Computed values

When CoIn3 [P42/mnm] is calculated with DFT-r2SCAN, the mean atomic volume is 20 Å^3/atom. When it is measured, the volume is 20.68 Å³/atom (diffraction).
We ran DFT-r2SCAN on LuRhF6 [Fm-3m] and found that its mean atomic volume is 17 Å^3/atom.